First-principles data

At the DFT-HSE06 level, Cs2AuSn (No. 111) shows a calculated least direct gap of 1.20 eV.

At the DFT-r2SCAN level, MnNiCuSi (F-43m) shows an energy of formation of -0.3 eV/atom.

According to r2SCAN+rVV10, RhC4N3 (No. 69) has a calculated band gap of a free layer of 0.31 eV.

According to DFT-PBE, Co3S4 (Fd-3m) has a volume of 14 Å³/atom. In experiments on Co3S4 (Fd-3m), the volume is 14.84 Å³/atom (diffraction).

At the DFT-PBE level, TiVO4 (No. 109) shows a largest atomic moment of 0.75 μB, a magnetisation of 0.19 T, a size of the spin polarisation at Fermi level of 100 % and a lead of parallel spins over the best other order of 42 meV per magnetic atom.

According to DFT-r2SCAN, Cs2AgF5 (No. 123) has a net moment of 0.0 μB/atom.

At the DFT-PBE level, Cs2GeO3 (No. 36) shows a calculated least direct gap of 2.86 eV.

According to DFT-HSE06, defect chalcopyrite ZnGa2Te4 has a calculated least direct gap of 1.94 eV. Experiment gives it a band gap of 1.35 eV (defect chalcopyrite, 298 K).

At the r2SCAN+rVV10 level, Ba5In4Te4S7 (No. 44) shows a volume of 32 Å³/atom. As measured, it has a volume of 31.43 Å³/atom (293 K, diffraction).

At the r2SCAN+rVV10 level, CsMnFeP2 (No. 67) shows a volume of 23 Å³/atom.

According to r2SCAN+rVV10, BaCrSiS4 (No. 82) has a calculated least direct gap of 1.27 eV.

According to DFT-r2SCAN, AgCuO2 (No. 194) has a calculated band gap of 0.2 eV.

At the DFT-r2SCAN level, Ba(ClO4)2 (No. 12) shows a density of 3.61 g/cm³ and a cohesive energy of 3.23 eV/atom. Measurements on Ba(ClO4)2 (hexagonal) find a density of 3.681 g/cm³ (298 K).

At the DFT-r2SCAN level, VCuAl (No. 74) shows a volume of 13 Å³/atom.

According to r2SCAN+rVV10, Li5GeN3 (No. 44) has an energy of formation of -0.6 eV/atom.

According to DFT-HSE06, Sr3CdO4 (No. 166) has a calculated band gap of 3.8 eV.